DFT results

Task: estimate the G0W0 with the Bethe-Salpeter equation (from r2SCAN) result for gamma-Ca2SiO4 (Pnma, No. 62) (remark: estimated for the indirect exciton, with the direct one at 6.52 eV).
Answer: calculated G0W0+BSE optical gap 6.38 eV

Q: What does G0W0 with the Bethe-Salpeter equation (from r2SCAN) give for SiNCl (Pca2_1, No. 29)?
A: The calculated G0W0+BSE optical gap is 7.23 eV, the lowest direct excitonic transition energy from G₀W₀ and the Bethe–Salpeter equation is 7.23 eV and the calculated binding energy of the exciton associated with the optical gap is 1.06 eV.

Task: estimate the G0W0 with the Bethe-Salpeter equation (from r2SCAN) result for KLiS2O7 (P-1, No. 2).
Answer: calculated G0W0+BSE optical gap 8.09 eV, lowest direct excitonic transition energy from G₀W₀ and the Bethe–Salpeter equation 8.09 eV and calculated binding energy of the exciton associated with the optical gap 1.72 eV

Task: estimate the G0W0 with the Bethe-Salpeter equation (from r2SCAN) result for Y2SiO4(CO3) (P-1, No. 2).
Answer: calculated G0W0+BSE optical gap 6.03 eV, lowest direct excitonic transition energy from G₀W₀ and the Bethe–Salpeter equation 6.03 eV and calculated binding energy of the exciton associated with the optical gap 2.11 eV

Task: estimate the G0W0 with the Bethe-Salpeter equation (from r2SCAN) result for YAlSe3 (Pm).
Answer: calculated G0W0+BSE optical gap 2.84 eV, lowest direct excitonic transition energy from G₀W₀ and the Bethe–Salpeter equation 2.90 eV and calculated binding energy of the exciton associated with the optical gap 0.35 eV

Experimentally, ZrW2O8 (P213) has an optical gap of 4.0 eV (at an unstated temperature).
Q: What does G0W0 with the Bethe-Salpeter equation (from r2SCAN) give for ZrW2O8 (C2/c, No. 15)?
A: The calculated G0W0+BSE optical gap is 4.54 eV, the lowest direct excitonic transition energy from G₀W₀ and the Bethe–Salpeter equation is 4.56 eV and the calculated binding energy of the exciton associated with the optical gap is 1.06 eV.

When TlGaSe2 (C2/c) is measured, the band gap is 1.93 eV.
Task: estimate the G0W0 with the Wannier-Mott model (from r2SCAN) result for TlGaSe2 (I4/mcm, No. 140) (remark: with the binding by the Wannier-Mott model).
Answer: calculated G0W0+BSE optical gap 1.42 eV and lowest direct excitonic transition energy from G₀W₀ and the Bethe–Salpeter equation 1.42 eV

As measured, Na2Mo3Te3O16 (C2) has a band gap of 2.95 eV.
Q: What does G0W0 with the Bethe-Salpeter equation (from r2SCAN) give for Na2Mo3Te3O16 (C2, No. 5) (remark: estimated for the indirect exciton, with the direct one at 3.46 eV)?
A: The calculated G0W0+BSE optical gap is 3.32 eV.

Task: estimate the G0W0 with the Bethe-Salpeter equation (from r2SCAN) result for SnTa2O6 (C2/c, No. 15).
Answer: calculated G0W0+BSE optical gap 3.44 eV, lowest direct excitonic transition energy from G₀W₀ and the Bethe–Salpeter equation 3.47 eV and calculated binding energy of the exciton associated with the optical gap 0.32 eV

Q: What does G0W0 with the Bethe-Salpeter equation (from r2SCAN) give for BaSn3O4 (P-62c, No. 190)?
A: The calculated G0W0+BSE optical gap is 2.85 eV, the lowest direct excitonic transition energy from G₀W₀ and the Bethe–Salpeter equation is 2.85 eV and the calculated binding energy of the exciton associated with the optical gap is 0.20 eV.

Measurements on Al2O3 (R-3c) find a band gap of 9.25 eV (sapphire).
Q: What does G0W0 with the Bethe-Salpeter equation (from r2SCAN) give for α-Al2O3 (R-3c, No. 167)?
A: The calculated G0W0+BSE optical gap is 9.16 eV, the lowest direct excitonic transition energy from G₀W₀ and the Bethe–Salpeter equation is 9.16 eV and the calculated binding energy of the exciton associated with the optical gap is 0.48 eV.

Task: estimate the G0W0 with the Bethe-Salpeter equation (from r2SCAN) result for Li4GaF7 (F-43m, No. 216).
Answer: calculated G0W0+BSE optical gap 9.57 eV, lowest direct excitonic transition energy from G₀W₀ and the Bethe–Salpeter equation 9.57 eV and calculated binding energy of the exciton associated with the optical gap 2.27 eV

Q: What does G0W0 with the Bethe-Salpeter equation (from r2SCAN) give for β-Tl2TeO3?
A: The calculated G0W0+BSE optical gap is 3.37 eV, the lowest direct excitonic transition energy from G₀W₀ and the Bethe–Salpeter equation is 3.38 eV and the calculated binding energy of the exciton associated with the optical gap is 0.30 eV.

Measurements on Zr2N2S (P63/mmc) find an optical gap of 2.9 eV (film, nanostructure, 99 nm, ellipsometry).
Task: estimate the G0W0 with the Wannier-Mott model (from r2SCAN) result for Zr2N2S (P63/mmc) (remark: estimated for the indirect exciton, with the direct one at 2.55 eV, and with the binding by the Wannier-Mott model).
Answer: calculated G0W0+BSE optical gap 1.45 eV

Q: What does G0W0 with the Wannier-Mott model (from r2SCAN) give for KBaBiWO6 (F-43m, No. 216) (remark: with the binding by the Wannier-Mott model)?
A: The calculated G0W0+BSE optical gap is 3.20 eV and the lowest direct excitonic transition energy from G₀W₀ and the Bethe–Salpeter equation is 3.20 eV.

In experiments on GaSe (P63/mmc), the band gap is 2.04 eV (hexagonal).
Task: estimate the G0W0 with the Wannier-Mott model (from r2SCAN) result for β-GaSe (P6_3/mmc, No. 194) (remark: with the binding by the Wannier-Mott model).
Answer: calculated G0W0+BSE optical gap 2.19 eV and lowest direct excitonic transition energy from G₀W₀ and the Bethe–Salpeter equation 2.19 eV